First-principles data

- K₄LiCuAsBi in No. 8: LC-ωPBE computed smallest direct gap 5.839 eV
- ZnMgSi₂P₄O₁₆ in No. 12: mBJ computed smallest direct gap 6.909 eV
- MgCa₄Te₄S in No. 71: evGW0@r²SCAN computed smallest direct gap 3.451 eV
- CSe₂ in No. 60: HSE06+D3 computed smallest direct gap 3.142 eV, hole mass (harmonic mean over directions) 0.935 m_e
- Zn₆HgS₇ in No. 160: GGA-PBEsol computed smallest direct gap 0.929 eV
- SiSe₂ in No. 164: HSE06+D3(BJ) computed smallest direct gap 1.944 eV
- InAl4P4Sb in Imm2, on the lattice of InAl4P4As: HSE computed smallest direct gap 1.020 eV
- Mg₄CdO₅ in No. 139: HSE computed smallest direct gap 4.506 eV
- KPF6 in R-3: HSE computed smallest direct gap 9.741 eV, hole mass (harmonic mean over directions) 4.464 m_e
- C₁₈H₁₀Cl₂O₂Se₂ in No. 2: r²SCAN0 computed smallest direct gap 2.686 eV
- Ga₄BSbAs₄ in No. 44: HSE computed smallest direct gap 0.620 eV
- β-NbBiO₄: GGA-PBEsol computed smallest direct gap 2.607 eV; vs measured: optical gap = 3.36 eV (at an unstated temperature, by diffuse reflectance, on a polycrystal)
- TiZrBa₂N₄ in No. 99: M05-2X computed smallest direct gap 4.907 eV
- orthorhombic ZrPbO₃, (001) biaxial strain, ε = +2%: DD-PBE0 computed smallest direct gap 4.075 eV
- Al₂AuAgS₄ in No. 17: HSE computed smallest direct gap 2.404 eV
- rhombohedral MoLu₆O₁₂, under uniaxial strain of -1% in the [0001] direction: rMS-RPBEl computed smallest direct gap 2.154 eV
- Pb₄GeS₅ in No. 79: HSE computed smallest direct gap 1.068 eV
- KNaPH in P3m1: AM05 computed smallest direct gap 1.502 eV
- Hg2Cd3S4Se in I-4m2: HSE computed smallest direct gap 1.255 eV
- Sc₂Ag₂Te₃Se in No. 7: DFT-LDA computed smallest direct gap 1.603 eV
- GaAl6NAs6 in Cm, +2.4% uniaxial strain along [100]: HSE computed smallest direct gap 0.983 eV
- PbGe₃Te₄ in No. 6: GW (G₀W₀@r²SCAN) (remark: doubtful: the cells may differ in a second way, such as a distortion that only some of them made, so their differences needn't come from the stated change) computed smallest direct gap 1.005 eV, median energy of the optical transitions 2.391 eV
- Mg₂Ca₂SiGe in No. 26: HSE computed smallest direct gap 0.361 eV, median energy of the optical transitions 2.726 eV
- Mg3Nb6O11 in P-3m1, +1.5% biaxial strain in the (10-10) plane: SCAN computed smallest direct gap 0.933 eV
- SnCaO₃ in No. 148, shear strain of +0.75% between the [11̄00] and [112̄0] directions: r²SCAN computed smallest direct gap 4.041 eV
- C₆H₁₆Al₂Cl₄N₂ in No. 2, uniaxial [010] strain of +1%, laterally clamped: HSE06+D3 computed smallest direct gap 7.229 eV
- C₁₀H₅ClO₃ in No. 2: RS-DDH computed smallest direct gap 5.370 eV
- Sc₂Te₃ in No. 70, at a pressure of 2 GPa: HSE computed smallest direct gap 0.438 eV
- Sc₄Ba₃O₉ in No. 148: GW (G₀W₀@PBEsol) computed smallest direct gap 5.544 eV
- PtS in No. 84, shear strain of +0.75% between the [100] and [001] directions: sX-LDA computed smallest direct gap 1.294 eV; vs measured: unstrained PtS (tetragonal, B17, P42/mmc): optical gap = 0.8 eV (polycrystal)
- Ag3InAl2Se6 in I-42d: SG4 computed smallest direct gap 0.710 eV
- Mg₂HgS₂Te in No. 156: HSE computed smallest direct gap 0.334 eV